Computed values

Calculations on double perovskite Ba2MoNiO6 (Fm-3m) with CHGNet 0.3.0 (machine-learned potential) (remark: not the ground state) yield a cell volume per atom of 13.7 Å³/atom. Experiment gives Ba2MoNiO6 (Fm-3m) a volume of 13.03 Å³/atom (diffraction).
With DFT-HSE06, we obtain for La2RhPdB2N2 (C2) (remark: doubtful: it includes the strain energy of another functional's geometry) a relative energy E_rel (reference: P-4m2 ordering) of -8.735 meV/atom.